crystal & space group & system & method & result & observed \\
\hline
monoclinic Sn$_{2}$Ge$_{2}$SeS$_{2}$Te & Pm & - & PBEsol & orientationally averaged effective hole mass (harmonic average) 0.393 m_0 & - \\
tetragonal Zr$_{2}$GeSiO$_{8}$ & I$\bar{4}$ & - & PBE0@PBE & calculated largest eigenvalue gap in the neighborhood of the Fermi level 6.970 eV; calculated E$_{gap}$ (HOMO-LUMO) 6.970 eV & - \\
zinc-blende Si$_{0.5}$Ge$_{0.5}$ & - & - & WC & Debye characteristic temperature from elastic data 448.7 K & - \\
Mo & - & (110) film, about 9 Å thick, with Ag for the outermost Mo & PBE & work function 4.52 eV & - \\
rhombohedral ordered CdSe$_{0.5}$Te$_{0.5}$ (11$\bar{2}$0) surface & R3m & 8.9 Å thick film & revTPSS & ionization energy 5.52 eV & - \\
α-platinum dioxide & P6$_{3}$mc & atomically thin sheet, layer count 1 & PBE+D3(BJ) & ionization energy 7.00 eV & - \\
hexagonal LiO & P63/mmc & - & B3LYP & calculated energy band gap 4.71 eV & optical gap 3.0 eV (powder, 295 K, UV/Vis diffuse reflectance) \\
monoclinic hafnium oxide & P2$_{1}$/c & neutral O vacancy (4-fold site), hafnium-rich, 24 atoms/cell & PBE & formation enthalpy 0.99 eV & - \\
orthorhombic Al$_{2}$Ni$_{3}$Pt$_{3}$ & Pmmm & Fe at the Al position (next to 8 Ni and 4 Pt), +2.4% equibiaxial strain parallel to (001), Fe doping level 25% & PBE & D(E) averaged from about 0.4 eV below to about 0.4 eV above E$_{F}$ 0.738 states/eV per atom; spin polarisation near the Fermi level -32.44 %; total magnetization of the cell 7.027 μB; highest spin moment of any atom 3.111 μB & - \\
trigonal TiWN$_{2}$ (11$\bar{2}$0) surface & P$\bar{3}$m1 & 8.6 Å thick film & RPBE & D(E) averaged from about 0.2 eV below to about 0.2 eV above E$_{F}$ 0.455 states/eV per atom & - \\
monoclinic Pt$_{2}$SnS$_{2}$Se$_{4}$ & C2 & - & LDA & orientationally averaged effective hole mass (harmonic average) 0.632 m_0 & - \\
germanium monosulfide & - & As at the S position in a sheet, 1 of 16 replaced & PBE & calculated largest eigenvalue gap in the neighborhood of the Fermi level 1.105 eV; calculated E$_{gap}$ (HOMO-LUMO) 0.000 eV & - \\
tetragonal NbTaLi$_{2}$O$_{6}$ & I4mm & - & PBEsol & calculated energy band gap 1.90 eV & - \\
tetragonal NbTaK$_{2}$O$_{6}$ & I4mm & - & PBEsol & direction-averaged optical dielectric constant 5.744; direction-averaged n(0) 2.397 & KTa0.5Nb0.5O3 (alloy): refractive index 2.275 (film, at 488 nm) \\
trigonal MoSi$_{3}$C$_{4}$ (11$\bar{2}$0) surface & P3m1 & 7.7 Å thick film & PBEsol & average nearest-neighbor distance ⟨d$_{NN}$⟩ 1.854 Å; geometric slab thickness excluding atomic radii 6.424 Å; minimum distance between any two atoms 1.774 Å & - \\
orthorhombic ordered MoSi$_{0.5}$Ge$_{1.5}$ & Pmc2$_{1}$ & neutral Si vacancy, pure-element reservoirs, 24-atom supercell & PBEsol & formation enthalpy 3.12 eV & - \\
trigonal ZnCdSSe & P3m1 & P at the Se position (next to 3 Cd and 1 Zn), 1 of 8 replaced & PBE & lattice parameter a 4.081 Å; length of lattice vector c 13.63 Å; average bond length at the dopant site (4 nearest neighbors) 2.463 Å; volumetric strain based on volume per atom -1.044 % & - \\
tetragonal NdB$_{4}$C$_{2}$ & P4/mmm & - & LDA & lattice parameter a 4.119 Å; length of lattice vector c 3.657 Å; ρ$_{calc}$ 5.662 g cm⁻³; average nearest-neighbor distance ⟨d$_{NN}$⟩ 1.740 Å; mean bond length at the Nd site for 24-fold coordination 2.913 Å & - \\
monoclinic FeNi & C2/m & - & PBE & D(E) averaged from about 0.2 eV below to about 0.2 eV above E$_{F}$ 0.935 states/eV per atom; ⟨v$_{F}$⟩ 2.743 10⁵ m/s; spin polarisation near the Fermi level -64.40 %; highest spin moment of any atom 2.630 μB & Fe0.5Ni0.5 (alloy, Fm-3m): ordered moment 2.54 μB (single crystal, for Fe, 300 K, disordered, neutron scattering) \\
wurtzite cadmium sulfide (10$\bar{1}$0) surface & P6$_{3}$mc & 14.6 Å thick film & PBE & average nearest-neighbor distance ⟨d$_{NN}$⟩ 2.515 Å; geometric slab thickness excluding atomic radii 12.48 Å; minimum distance between any two atoms 2.429 Å & - \\
cubic ordered Al$_{0.75}$Ga$_{0.25}$P & P$\bar{4}$3m & neutral P vacancy, supercell size: 32 atoms & PBE & calculated largest eigenvalue gap in the neighborhood of the Fermi level 0.968 eV; calculated E$_{gap}$ (HOMO-LUMO) 0.000 eV & - \\
orthorhombic KO$_{4}$Cl (0 0 1) surface & - & 10.9 Å thick film & HSE06@PBE & conduction band minimum below the vacuum level 1.17 eV & - \\
orthorhombic V$_{2}$Nb$_{3}$N$_{5}$ (0 1 0) surface & Amm2 & 7.1 Å thick film & PBEsol & surface energy per unit area 3.40 J m⁻² & - \\
CuAg3Cl4 & P-43m & - & revPBE & calculated energy band gap 0.73 eV & - \\